| Crystal | Space group | Case | observed | Method | Result |
|---|---|---|---|---|---|
| ordered Hf0.5Zr0.5O2 | C2/m | neutral zirconium vacancy, supercell of 36 atoms | - | LAK | net spin moment of the cell 4 μB; largest spin moment on one atom 0.605 μB |
| InAlNSb | P3m1 | (11-20) surface, 7.9 Å film | - | PBE | surface energy 0.14 J/m2 |
| SnSSe | P3m1 | - | - | PBE+D3(BJ) | lattice constant a 3.755 Å; lattice constant c 11.80 Å; density 5.292 g/cm³; mean distance to the nearest neighbour 2.644 Å; mean spacing of the layers 5.902 Å |
| YZrCl2 | R3m | sheet, 2 layers | - | PBE+D3(BJ) | density of states within about 0.2 eV of the Fermi level 0.917 states/eV per atom |
| Al3NP2 | C222 | carbon replacing nitrogen, 1-in-4 replacement | - | PBEsol | calculated widest gap near the Fermi level 0.231 eV; calculated gap between filled and empty levels 0.000 eV |
| ordered Rb0.5K0.5H(11-20) surface | R-3m | 4.1 Å thick film | - | HSE06+D3(BJ) | electron affinity 0.83 eV |
| ZrGeTe | P4/nmm | phosphorus replacing tellurium, 1-in-8 replacement | - | PBE | substitution energy 0.15 eV |
| ThCu2 | P6/mmm | - | - | SCAN | density of states within about 0.4 eV of the Fermi level 0.645 states/eV per atom |
| Al4Se3S | P3m1 | As substituting for S, 1 in 4 | - | PBE+D3(BJ) | lattice constant a 3.719 Å; lattice constant c 15.82 Å; mean distance from the doped site to its 3 nearest neighbours 2.416 Å; change in volume per atom 0.028 % |
| PtSn4 | Ccce | (001) surface, 12.8 Å film | PtSn4 (orthorhombic PtSn4, Ccce): work function = 4.7 eV (film, (010) face, photoemission secondary electron cut-off) | r²SCAN+SOC | work function 4.38 eV |
| Sb2Te3 | Pnma | 2D form, 1 ML | - | PBE+D3 | ionization energy 4.95 eV |
| Au2InSn | Pmn21 | (100) surface, 4.0 Å film | - | r2SCAN | work function 4.30 eV |